Computed values

r²SCAN run on ordered In0.5Ga0.5P (space group No. 123) finished: volume = 18.9 A^3/atom
r²SCAN run on Hf5NbRu6 (space group No. 71) finished: volume = 16.6 A^3/atom
PET-MAD-S 1.6 (machine-learned potential) run on Ca3Ag6Sn5Si (space group No. 42) finished: volume = 23.6 A^3/atom
HSE06 run on In3Bi3Te2Se4 (space group No. 1) finished: volume = 32.4 A^3/atom
PBEsol run on Mg8Au3Sn2 (space group No. 65) finished: volume = 22.1 A^3/atom
SevenNet-l3i5 (machine-learned potential) run on ordered Sr0.25Ca0.75Cu (space group No. 156) finished: volume = 28.4 A^3/atom
PBEsol run on MnW2B4 (space group No. 71) finished: volume = 9.1 A^3/atom
PBEsol run on Te (space group No. 152) finished: volume = 32.0 A^3/atom; vs experimental value: volume = 33.94 Å³/atom (diffraction)
r2SCAN+D3(BJ) run on TaPt (space group No. 51) finished: volume = 16.0 A^3/atom
PET-OMat-S (machine-learned potential) run on ordered CoSi0.75Ge0.25 (space group No. 8) finished: volume = 12.3 A^3/atom
N12 run on Ba8Mg2InSn (space group No. 139) finished: volume = 47.2 A^3/atom
PBEsol run on beta-GaN finished: volume = 11.4 A^3/atom; vs experimental value: GaN (P63mc): volume = 11.52 Å³/atom (diffraction)
HSE06+D3 run on ordered HfS0.5Se1.5 (space group No. 10) finished: volume = 24.9 A^3/atom
r²SCAN run on Mg2Pd3Sn3 (space group No. 193) finished: volume = 19.6 A^3/atom
r2SCAN+D3(BJ) run on BaRa3F8 (space group Pm-3m) finished: volume = 21.1 A^3/atom
GAM run on ZnIn2SnN4 (space group Pmm2) finished: volume = 15.6 A^3/atom
MACE-MPA-0 (machine-learned potential) run on ScPd4Au5 (space group No. 2) finished: volume = 17.0 A^3/atom
r²SCAN run on VMnFeAl (space group No. 216) (remark: doubtful) finished: volume = 11.8 A^3/atom
PBEsol run on Pd5Se4 (space group No. 14) finished: volume = 18.2 A^3/atom
PET-OMAD-S (machine-learned potential) run on KTiS2 (space group No. 160) finished: volume = 19.8 A^3/atom
PET-OMat-S (machine-learned potential) run on ordered Hf2Te0.25Se0.25S0.5 (space group No. 44) finished: volume = 20.9 A^3/atom
SCAN+rVV10 run on ScTiCo4Ga6 (space group No. 38) finished: volume = 13.8 A^3/atom
PET-OMAD-S (machine-learned potential) run on ScZr2NbC4 (space group No. 74) finished: volume = 12.1 A^3/atom
PBEsol run on In5NP2As2 (space group No. 8) finished: volume = 24.0 A^3/atom
MACE-MPA-0 (machine-learned potential) run on RhNi2Pt2 (space group No. 12) finished: volume = 13.7 A^3/atom
MACE-MPA-0 (machine-learned potential) run on TlFeS2 (space group No. 12) (remark: not the ground state) finished: volume = 23.9 A^3/atom; vs experimental value: volume = 23.69 Å³/atom (diffraction)
r²SCAN run on CsSrBiBr6 (space group P312) finished: volume = 45.2 A^3/atom
r²SCAN run on Mg2SnGe3O6 (space group Cm) finished: volume = 15.0 A^3/atom
Stillinger-Weber (force field) run on Cd2ZnSeTe2 (space group I-4m2) finished: volume = 29.9 A^3/atom
HSE06 run on LaNbO4 (space group No. 13) finished: volume = 13.7 A^3/atom; vs experimental value: LaNbO4 (C2/c): volume = 13.85 Å³/atom (diffraction)
r²SCAN run on Sc4CSe2S (space group No. 65) finished: volume = 18.0 A^3/atom
r²SCAN run on K3Mg2ZnAs3O12 (space group No. 5) finished: volume = 17.4 A^3/atom